DFT results

cubic Ta (elemental tantalum) (No. 229) was studied in DFT (LDA), where its volume per atom equals 17.2 Å3/atom. When it is measured, the volume is 18.06 Å³/atom (diffraction). 4H-SiC (P63mc) (+2.4% uniaxial strain along [1-100]) was studied in Vashishta (force field), where its volume per atom equals 10.4 Å3/atom. In the lab, unstrained SiC (R3m) shows a volume of 10.35 Å³/atom (diffraction). Cu2Sb-type dimanganese antimonide ((001) in-plane biaxial strain of -1.6%) was studied in DFT-PBE, where its volume per atom equals 16.2 Å3/atom. Experimentally, unstrained Mn2Sb (P4/nmm) has a volume of 18.17 Å³/atom (diffraction). Within DFT-PBE, Pb2ZrHfO6 (I4mm) is found to have a volume per atom of 14.7 Å3/atom. trigonal Ti₂VCN₂ (No. 164) was studied in PET-MAD-S 1.6 (machine-learned potential), where its volume per atom equals 9.4 Å3/atom. Within DFT-PBEsol, trigonal ordered W₀.₂₅Mo₀.₇₅N (No. 164) is found to have a volume per atom of 9.8 Å3/atom. WTaAl4 (Imma) was studied in DFT-PBE, where its volume per atom equals 15.7 Å3/atom. Within bond-order (force field), monoclinic ordered CdSe₀.₃₇₅Te₀.₆₂₅ (No. 6) (-2.4% uniaxial strain parallel to [010]) is found to have a volume per atom of 31.2 Å3/atom. Within DFT-PBEsol, Cs2TiF6 (P-3m1) (-2.4% uniaxial strain along [1-100]) is found to have a volume per atom of 18.0 Å3/atom. Experiment gives unstrained Cs2TiF6 (P-3m1) a volume of 18.59 Å³/atom (295 K, diffraction). tetragonal Na₂CaOF₂ (No. 123) ((001) in-plane biaxial strain of +1%) was studied in DFT-PBEsol, where its volume per atom equals 16.7 Å3/atom. Within PBE+D3(BJ), alpha-anhydrous magnesium chloride is found to have a volume per atom of 22.0 Å3/atom. Measurements on MgCl2 (R-3m) find a volume of 21.88 Å³/atom (diffraction). trigonal Al₃PAs₂ (No. 156) was studied in DFT-PBEsol, where its volume per atom equals 22.1 Å3/atom. orthorhombic CoSi (cobalt monosilicide) (No. 62) was studied in DFT-PBE, where its volume per atom equals 11.7 Å3/atom. Within DFT-PBE, monoclinic ordered Ge₀.₂₅Si₀.₇₅O₂ (No. 10) ((001) in-plane biaxial strain of +1%) is found to have a volume per atom of 8.5 Å3/atom. Within MACE-MPA-0 (machine-learned potential), PtPdSi2 (Cc) (+2% biaxial strain in the (010) plane) is found to have a volume per atom of 15.3 Å3/atom. AlSb (aluminium antimonide) was studied in PET-OMAD-S (machine-learned potential), where its volume per atom equals 29.1 Å3/atom. Experiment gives it a volume of 28.86 Å³/atom (diffraction).